## KGaH4 (P4_2/nmc)
HSE06 results
theoretical band-gap energy: 5.65 eV

## Ag2Mo2O7 (P-1)
HSE06 results
theoretical band-gap energy: 3.09 eV
experiment: band gap 2.63 eV (diffuse reflectance)

## InGeO3 (P-31m)
HSE06 results
theoretical band-gap energy: 2.74 eV

## BiNi2SbO6 (R3)
HSE06 results
theoretical band-gap energy: 3.61 eV